DFT results

formula & symmetry & case & theory & remark & result & experiment \\
\hline
HgMnSSe & R3m, #160 & cell parameters taken from CdMnSSe & PBEsol & - & average distance from each atom to its closest neighbor 2.588 Å; ⟨dNN⟩ (Hg site, 6-fold coordination) 2.894 Å & - \\
CaMgF4 & Cmmm & - & PBE & - & longest center-to-vertex distance in the Ca coordination polyhedron 2.286 Å & - \\
Cu-Al compound CuAl5 & Pmmn, #59 & under an applied pressure of 1.5 GPa & PBEsol & - & volume per atom 15.1 A^3/atom & - \\
Ti2VTa2C5 (titanium vanadium tantalum carbide) & R-3m, #166 & -1.5% (0001) biaxial strain & r2SCAN & - & out-of-plane strain ε⊥ for the (0001) orientation 0.892 % & - \\
Co-Pd compound CoPd & R-3m, #166 & - & SevenNet-0 (machine-learned potential) & - & relative energy E_rel (reference: P-6m2 structure) -4.09 meV/atom & - \\
Bi4PO4I & C2/m, #12 & - & HSE06 & - & theoretical band gap 1.01 eV & - \\
BaMnSb2 & I4/mmm & -0.75% uniaxial strain along [001] & HSE03 & - & net magnetic moment μ 0.00 μ_B/atom & - \\
hexagonal molybdenum phosphide & - & under an applied pressure of 5 GPa & PBE & - & volume per atom 14.2 A^3/atom & MoP (P-6m2) at ambient pressure: volume = 14.35 Å³/atom (diffraction) \\
gamma-molybdenum monocarbide & - & - & PBE & - & volume per atom 10.4 A^3/atom & - \\
zinc tantalate & P4_2/mnm, #136 & - & PET-OMat-S (machine-learned potential) & - & C44 69.32 GPa; Poisson's ratio (Voigt–Reuss–Hill average) 0.308; polycrystalline P-wave velocity 5.963 km/s; polycrystalline transverse sound velocity 3.142 km/s; Debye temperature (elastic) 458.5 K & - \\
strontium titanate & P4mm, #99 & - & PBE+U & - & relative energy E_rel (reference: R3m structure) 0.00 meV/atom & - \\
AgGaSSe & C2, #5 & C2-ordered & PBE & - & ρ_calc 4.986 g/cm3; average distance from each atom to its closest neighbor 2.431 Å; length of lattice vector a 8.371 Å; cell parameter along the b axis 10.97 Å; unit-cell edge length c 8.373 Å; lattice angle β of the conventional cell 90.03 deg & - \\
ZrAl2 & Fd-3m & - & PET-OMat-S (machine-learned potential) & - & B0 110 GPa & - \\
LaRu2As2 & I4/mmm & - & PBEsol & - & ρ_calc 8.918 g/cm3; average distance from each atom to its closest neighbor 2.591 Å; length of lattice vector a 4.175 Å; unit-cell edge length c 10.49 Å; ⟨dNN⟩ (La site, 16-fold coordination) 3.308 Å & a = 4.182, c = 10.59 Å (295 K, powder X-ray diffraction) \\
ordered Ga0.75Al0.25N & R-3m, #166 & - & PBEsol & - & formation energy per atom -0.45 eV atom⁻¹ & - \\
InGaNAs & P3m1, #156 & - & PBEsol & - & formation energy per atom -0.11 eV atom⁻¹ & - \\
K6Si2O7 & P2_1/c, #14 & - & r2SCAN & - & theoretical band gap 4.26 eV & - \\
CdHgZn3S5 (cadmium mercury zinc sulfide) & R3m, #160 & -2.25% (11-20) biaxial strain, out-of-plane dimension fixed & PBEsol & - & electron band mass 0.13 m₀ & - \\
NaLiClBr & R3m, #160 & - & PBE & without LO-TO splitting & top zone-centre optical mode 289 cm⁻¹ & - \\
YGaO3 (yttrium gallium oxide) & P3m1, #156 & - & MACE-MPA-0+D3(BJ) (machine-learned potential) & - & volume per atom 12.6 A^3/atom & - \\
Li2FeTe2 (lithium iron telluride) & P-4m2, #115 & AFM, alternating (110) planes & PBE & - & largest atomic spin magnetic moment 3.068 μB; energy difference E − E(FM start) -132.1 meV per Fe atom & - \\
rock-salt aluminum nitride & - & - & PBE+rVV10L & - & Poisson's ratio (Voigt–Reuss–Hill average) 0.166; polycrystalline P-wave velocity 11.61 km/s; polycrystalline transverse sound velocity 7.351 km/s; Debye temperature (elastic) 1185 K & AlN (P63mc): longitudinal speed of sound = 11.27 km/s, transverse speed of sound = 6360 m/s; AlN (hexagonal, P63mc): Poisson's ratio = 0.25 (ceramic); AlN (wurtzite, P63mc): Debye temperature = 1150 K \\
CsCl-type ScCd & - & - & PBEsol & - & B0 77 GPa & - \\
Sr3HfTi2O9 (strontium hafnium titanium oxide) & P4/mmm, #123 & under an applied pressure of 4 GPa & SevenNet-0 (machine-learned potential) & - & volume per atom 12.7 A^3/atom & - \\